Calculated properties

zirconium diselenide (ZrSe₂) [P3̄m1, No. 164] / HSE06 / theoretical min. direct gap: 1.646 eV; vs measured: smallest direct gap = 1.61 eV
ordered Ga₀.₅Al₀.₅Sb₀.₇₅P₀.₂₅ [P3m1, No. 156], (0001)-plane biaxial strain: +3% / PET-OMat-S (machine-learned potential) / strain energy per atom: 17.38 meV atom⁻¹ / average in-plane normal stress (+ tensile, − compressive): 3.153 GPa
GaAlAs2 [Cm], Cm order / PBEsol (remark: doubtful: it includes the strain energy of another functional's geometry) / ΔE relative to the Pmn21 configuration: 0.049 meV atom⁻¹
HfO2 [Pca21] / GW (G₀W₀@PBEsol) / theoretical E_gap: 6.04 eV; vs measured: HfO2 (phase not stated): band gap = 6.0 eV (gate dielectric)
silicon carbide (SiC) [Cm, No. 8] / r2SCAN / a-axis lattice constant: 10.49 angstrom / lattice constant b: 3.038 angstrom / c-axis length: 7.770 angstrom / mass density: 3.083 g/cm^3 / ⟨dNN⟩: 1.785 angstrom / lattice angle β of the conventional cell: 119.3 degrees; vs measured: SiC (α, P63mc): density = 3.18 g/cm³ (single crystal, whisker)
α-cadmium sulphate [Pmn2₁, No. 31], (100)-plane biaxial strain: +3% / PBE / largest S–ligand distance in the first coordination shell: 1.519 angstrom / (100) out-of-plane strain: -2.197 %
alpha-manganese(II) sulfide [Fm3̄m, No. 225] / revPBE (remark: not the ground state) / density of states within about 0.2 eV of the Fermi energy: 0.419 states/eV per atom / mean Fermi velocity ⟨vF⟩: 4.665 10⁵ m/s / spin polarization P close to the Fermi level: 19.28 % / largest local magnetic moment (spin contribution): 4.254 Bohr magnetons; vs measured: ordered moment = 5 μB (α, for Mn, 4.2 K)
Hg₂GeSe₄ [Ama2, No. 40] / LDA / mass density: 7.212 g/cm^3 / ⟨dNN⟩: 2.467 angstrom / a-axis lattice constant: 7.897 angstrom / lattice constant b: 7.865 angstrom / c-axis length: 11.71 angstrom; vs measured: Hg2GeSe4 (tetragonal, low-temperature modification, I-4): density = 7.2 g/cm³ (calculated from X-ray cell)
Mn5Co3 [I4/mmm] / PBEsol / density of states within about 0.2 eV of the Fermi energy: 1.566 states/eV per atom / spin polarization P close to the Fermi level: 3.05 % / largest local magnetic moment (spin contribution): 0.233 Bohr magnetons
GdPtSi₂ [Immm, No. 71] / PBE+U / formation enthalpy: -0.96 eV atom⁻¹
SrH4O3 [Pmc21], -0.8% biaxial strain in the (100) plane / HSE06@PBE / theoretical E_gap: 6.25 eV
ScHfCu2 [P4/mmm], +1% uniaxial strain along [100], other dimensions held / PBE / density of states within about 0.2 eV of the Fermi energy: 1.152 states/eV per atom / strain energy per atom: 0.721 meV atom⁻¹ / σ (uniaxial, tension positive): 1.235 GPa
YRh₂Si₂ [I4/mmm, No. 139] / PBEsol / bulk resistivity × MFP, c direction: 10.96 10⁻¹⁶ Ω m²
CaF2 [P42/mnm], +2.4% biaxial strain in the (001) plane / PBE / a-axis lattice constant: 5.361 angstrom / c-axis length: 3.527 angstrom / mass density: 2.557 g/cm^3 / ⟨dNN⟩: 2.297 angstrom / smallest first-neighbour distance of calcium: 2.297 angstrom / largest Ca–ligand distance in the first coordination shell: 2.320 angstrom; vs measured: unstrained CaF2 (fcc, Fm-3m): density = 3.181 g/cm³
CuGaSe2 [I41/amd] / PBE / theoretical E_gap: 0.00 eV; vs measured: CuGaSe2 (chalcopyrite, I-42d): band gap = 1.71 eV
Al₂PBi [R3̄m, No. 166], (0001)-plane biaxial strain: -2.4% / PBEsol / a-axis lattice constant: 3.602 angstrom / c-axis length: 21.39 angstrom / mass density: 6.092 g/cm^3 / ⟨dNN⟩: 2.625 angstrom / smallest first-neighbour distance of bismuth: 3.018 angstrom / largest Bi–ligand distance in the first coordination shell: 3.018 angstrom